Hf2TiSiO8 (space group I-4m2) by DFT (PBEsol) → calculated band gap 3.82 eV
InAlN2 (space group P4/mmm) by PET-MAD-S 1.6+D3(BJ) (machine-learned potential) → formation energy from the elements -0.50 eV/atom
ordered GaSe0.75S0.25 (space group P3m1), (0001) biaxial strain, ε = -4.5% by r2SCAN+D3(BJ) → calculated min. direct gap 2.599 eV
wurtzite AlN (space group P63mc), at 6 GPa by DFT (PBEsol) → hole effective mass (harmonic mean over directions) 0.671 mₑ
AlBN2 (space group P-6m2) by DFT (LDA) → atomic volume 11.9 Å^3/atom
BiSeCl (bismuth selenochloride) (space group Pnma) by DFT (LDA) → hole effective mass (harmonic mean over directions) 0.882 mₑ
Pd3Pt5 (space group I4/mmm) by EAM (force field) (remark: without LO-TO splitting) → ω_max(Γ) 210 cm-1
Sn2GeSe6 (space group C2/m), -2.4% biaxial strain in the (001) plane by PBE+D3(BJ) → energy difference ΔE with respect to the unstrained lattice 7.613 meV per atom, mean in-plane stress (negative in compression) -2.096 GPa
Mg2CdZn5O8 (space group Cm), (001) biaxial strain, ε = +0.5% by MACE-MPA-0 (machine-learned potential) → energy difference ΔE with respect to the unstrained lattice 0.298 meV per atom, mean in-plane stress (negative in compression) 0.738 GPa
pyrite-type PtSb2 (space group Pa-3), +1% biaxial strain in the (001) plane by DFT (r2SCAN) → calculated density 10.44 g/cm³, mean nearest-neighbour (NN) spacing 2.701 Å, shortest Pt–neighbor distance in the first coordination shell 2.701 Å, longest center-to-vertex distance in the Pt coordination polyhedron 2.716 Å, εzz (z normal to the (001) plane) -0.440 %; vs experiment: unstrained PtSb2 (geversite, pyrite type, Pa-3): density = 10.91 g/cm³
Tl2ClI, sheet, +1.5% biaxial strain in its plane by DFT (PBE) → calculated min. direct gap 2.377 eV
B2 MgTl, (001) biaxial strain, ε = +1.5% by DFT (r2SCAN) → atomic volume 24.2 Å^3/atom; vs experiment: unstrained MgTl (Pm-3m): volume = 23.88 Å³/atom (diffraction)
La2CdPb (space group Amm2) by DFT (PBE) → atomic volume 33.4 Å^3/atom
HfPtSi2 (space group Pmc21) by DFT (PBE) → atomic volume 16.6 Å^3/atom
ordered Hg0.5Zn0.5Se (space group P63mc) by DFT (r2SCAN) (remark: doubtful: the gap is so narrow that the bands may be inverted) → average electron effective mass 0.03 mₑ
Nb2O5 (space group I4/mmm) by PBE0@PBE → calculated min. direct gap 3.570 eV; vs experiment: Nb2O5 (orthorhombic, Pbam): band gap = 3.5 eV
ordered GeS0.25Se0.75 (space group Imma) by DFT (PBE) (remark: doubtful: it includes the strain energy of another functional's geometry) → formation energy from the elements -0.19 eV/atom
TaNbO5 (space group Pm), +2% biaxial strain in the (001) plane by DFT (LDA) → calculated min. direct gap 2.027 eV
ZrGeO4 (space group P-421m) by rigid-ion Morse (force field) → B0 266 GPa; vs experiment: ZrGeO4 (I41/a): bulk modulus = 238 GPa
Ta2VC3 (space group I4/mmm) by DFT (r2SCAN) → calculated band gap 0.00 eV
TiSe2O6 (space group P21/c), +1.6% biaxial strain in the (001) plane, other dimensions held by PBE0 → calculated min. direct gap 4.621 eV
ordered PtS1.5Se0.5 (space group P3m1), lattice fixed to that of Zr2S3Se by rVV10 → mean nearest-neighbour (NN) spacing 2.482 Å, mean Pt-site bond distance (CN = 6) 2.488 Å
Ge3C (space group P-4m2), (110) biaxial strain, ε = -1.2% by GFN1-xTB (tight binding) → density of states within about 0.2 eV of the Fermi energy 0.011 states/eV per atom, energy difference ΔE with respect to the unstrained lattice 2.541 meV per atom, mean in-plane stress (negative in compression) -1.955 GPa
Cd3SeTe2 (space group I-4m2), -3.6% axial strain in the [100] direction by DFT (PBE) (remark: doubtful: the gap is so narrow that the bands may be inverted) → hole effective mass (harmonic mean over directions) 0.097 mₑ